Computed values

Q: What does r2SCAN give for LiGa2Ge in Fm-3m?
A: The formation energy per atom is 0.06 eV/atom.

Q: What does r2SCAN give for AgGaSn in R3m?
A: The average volume per atom is 21.2 Å³/atom.

Q: What does PET-OMAD-S (machine-learned potential) give for ordered K2Te0.75Se0.25 in Pm-3m?
A: The arithmetic mean of the Voigt and Reuss shear moduli is 7.32 GPa, the E_VRH is 18.86 GPa, the maximum zone-centre phonon frequency ω_max of the modelled cell is 139.8 cm^-1, the alloy formation enthalpy from the Fm-3m parent compounds K2Te and K2Se is 4.753 meV atom⁻¹, the νH is 0.288 and the polycrystalline longitudinal sound velocity is 3.111 km s⁻¹.

Task: estimate the PBEsol result for rock-salt scandium mononitride ([110] axis strained uniaxially by +2.4%).
Answer: density of states within about 0.2 eV of the Fermi energy 0.029 states/eV per atom, strain energy Es 7.656 meV atom⁻¹ and uniaxial normal stress (compression negative) 9.024 GPa

Q: What does PET-OMat-S (machine-learned potential) give for cubic strontium chloride?
A: The average volume per atom is 29.1 Å³/atom.
As measured, it has a volume of 28.30 Å³/atom (diffraction).

Q: What does RPBE give for cubic distrontium silicide in Fm-3m?
A: The average volume per atom is 38.5 Å³/atom.
In experiments on Sr2Si (Pnma), the volume is 33.35 Å³/atom (diffraction).

Task: estimate the rev-vdW-DF2 result for boron nitride in Fmm2 (-1% (010) biaxial strain).
Answer: longest center-to-vertex distance in the N coordination polyhedron 1.436 angstrom and out-of-plane strain ε⊥ for the (010) orientation -0.081 %

Q: What does HSE06 give for silicon carbide in P3m1 (at 5 GPa)?
A: The calculated minimum direct band gap is 3.929 eV.
In the lab, SiC (3C, F-43m) at ambient pressure shows a smallest direct gap of 6.0 eV (298 K).